{"compound": "VSSe", "system": "ultrathin sheet", "method": "PBE+U", "remark": "doubtful", "conduction band minimum below the vacuum level [eV]": 6.2}
{"compound": "ordered Si0.5Sn0.5", "space_group": "P63mc", "method": "DFT-r2SCAN", "polycrystalline shear modulus in the Voigt-Reuss-Hill approximation [GPa]": 42.45, "VRH Young's modulus [GPa]": 104.2, "elastic tensor component C11 [GPa]": 127.1, "elastic tensor component C12 [GPa]": 37.81, "elastic tensor component C13 [GPa]": 24.22}
{"compound": "GaIn2P3", "space_group": "Imm2", "method": "SevenNet-0 (machine-learned potential)", "minimum optical phonon frequency ω_min at the Γ point (imaginary modes negative) [1/cm]": 71.40}
{"compound": "InN", "space_group": "F-43m", "system": "-4.5% biaxial strain in the (001) plane", "method": "DFT (LDA)", "atomic volume [Å³ per atom]": 15, "lab value": "unstrained InN (P63mc): volume = 15.39 Å³/atom (diffraction)"}
{"compound": "ordered Hf0.5Ti0.5N", "space_group": "P4/mmm", "method": "DFT (LDA)", "D(E) averaged from about 0.4 eV below to about 0.4 eV above EF [states/eV per atom]": 0.360}
{"compound": "Sc2Y3BN6", "space_group": "Cm", "method": "SevenNet-0 (machine-learned potential)", "remark": "without LO-TO splitting", "highest optical phonon frequency at Γ [1/cm]": 1175}
{"compound": "AlCuAg", "space_group": "P3m1", "system": "at 3 GPa", "method": "LDA (VWN)", "D(E) averaged from about 0.2 eV below to about 0.2 eV above EF [states/eV per atom]": 0.303, "average Fermi velocity [10⁵ m/s]": 9.299}
{"compound": "GeSc2SeTe3", "system": "sheet", "method": "AM05", "remark": "doubtful", "work function Φ [eV]": 4.8}
{"compound": "Ga2AlSb3", "space_group": "P3m1", "method": "HSEsol", "computed electronic band gap [eV]": 0.8}
{"compound": "CdPbTe2", "space_group": "P3m1", "method": "DFT-PBEsol", "atomic volume [Å³ per atom]": 40}
{"compound": "InTi3C", "space_group": "Pm-3m", "system": "on the lattice of Sc3InC", "method": "MACE-MPA-0 (machine-learned potential)", "bulk elastic modulus [GPa]": 54}
{"compound": "AsPN2Cl4", "space_group": "Cm", "system": "+4.5% uniaxial strain along [010], other dimensions held", "method": "PBE+D3(BJ)", "computed electronic band gap [eV]": 2.9}